Simulation summary

| crystal | space group | system | theory | remark | result | experiment |
|---|---|---|---|---|---|---|
| ordered Mg0.8Zn0.2S | I-4m2, no. 119 | - | hybrid DFT (HSE06) | - | theoretical band gap Eg 4.15 eV | - |
| ScAlB4 | P6/mmm, no. 191 | 1 + 1 superlattice | PET-OMat-S (machine-learned potential) | - | V/N 9.2 Å3/atom | - |
| Li6Br2ICl3 | P1, no. 1 | - | DFT (PBEsol) | doubtful | hole conductivity effective mass (directional harmonic mean) 1.891 m_e | - |
| trigonal BaSi2 | P-3m1 | +1.2% uniaxial strain along [0001] | hybrid DFT (HSE06) | - | V/N 25.6 Å3/atom | unstrained BaSi2 (P-3m1): volume 25.20 Å³/atom (diffraction) |
| Ti8CN | Fm-3m, no. 225 | - | vdW-DF-cx | - | near-Fermi-level density of states (DOS, window half-width ≈ 0.4 eV) 1.181 states/eV per atom | - |
| ZnCo2Ga | Fm-3m, no. 225 | - | N12 | - | lowest Γ-point phonon frequency excluding acoustic modes (imaginary reported as negative) 225.1 cm-1 | - |
| SrNi2B2N | I4/mmm, no. 139 | - | MS2 | - | enthalpy of formation -0.50 eV atom⁻¹ | - |
| ordered In0.75Ga0.25Sb0.5As1.5 | P3m1, no. 156 | - | AM05 | doubtful: it includes the strain energy of another functional's geometry | enthalpy of formation 0.00 eV atom⁻¹ | - |
| Ti3Pt4 | I4/mmm, no. 139 | - | DFT (PBEsol) | - | V/N 15.6 Å3/atom | - |
| NaLiTe | P42/mmc, no. 131 | - | hybrid DFT (HSE06) | - | V/N 28.0 Å3/atom | NaLiTe (Pnma): volume 25.07 Å³/atom (diffraction) |
| yuanjiangite (AuSn) | - | +1% uniaxial strain along [1-100] | DFT (PBEsol) | - | V/N 22.6 Å3/atom | unstrained AuSn (P63/mmc): volume 22.35 Å³/atom (diffraction) |
| MoAuZn | P4mm, no. 99 | - | AM05 | - | enthalpy of formation 0.11 eV atom⁻¹ | - |
| NbMoN | P31m, no. 157 | - | DFT (r2SCAN) | - | near-Fermi-level density of states (DOS, window half-width ≈ 0.2 eV) 0.578 states/eV per atom | - |
| BiSbSTe2 | C2/m | - | BEEF-vdW | doubtful: the gap is so narrow that the bands may be inverted | hole conductivity effective mass (directional harmonic mean) 0.166 m_e | - |
| Cu2MgSiO4 | C2/m | - | PBE0 | - | lowest Γ-point phonon frequency excluding acoustic modes (imaginary reported as negative) 114.0 cm-1 | - |
| ordered CuIn0.5Al0.5Se2 | I-42m, no. 121 | - | DFT (r2SCAN) | - | theoretical band gap Eg 0.43 eV | - |
| MgScRu | P-62m | - | DFT (PBEsol) | - | bulk modulus 103 GPa | - |
| HgScAu2Si2 | P-6m2 | +4.5% biaxial strain in the (0001) plane | DFT (PBEsol) | - | near-Fermi-level density of states (DOS, window half-width ≈ 0.2 eV) 0.302 states/eV per atom; E(ε) − E(0) 38.59 meV atom⁻¹; average in-plane stress (σxx + σyy)/2 (tensile > 0) 6.983 GPa | - |
| LaScS2 | P4/mmm, no. 123 | - | r2SCAN-L | - | V/N 22.1 Å3/atom | - |
| ordered Sc0.25Ga0.25Al0.5N | Cmmm, no. 65 | +1.5% uniaxial strain along [100] | DFT (PBEsol) | without LO-TO splitting | highest phonon wavenumber at q = 0 (without LO–TO splitting) 730 cm-1 | - |
| α-chromium(III) oxide | - | - | DFT (PBEsol) | not the ground state | max. atomic spin moment ms 2.561 μB | ordered moment 2.76 μB (for Cr, extrapolated to 0 K) |
| Ag4SnSb | P4/mmm, no. 123 | - | PET-MAD-S 1.6 (machine-learned potential) | - | stiffness matrix element C11 62.22 GPa; stiffness matrix element C12 74.72 GPa; stiffness matrix element C13 68.57 GPa; stiffness matrix element C33 137.4 GPa; stiffness matrix element C44 20.42 GPa | - |
| RbZn2BO3Br2 | R32, no. 155 | - | DFT (PBEsol) | doubtful: two programs disagree under PBEsol | optical anisotropy Δn (ne − no) 0.037 | - |
| TiCuAg | P63/mmc | - | HISS | - | V/N 15.1 Å3/atom | - |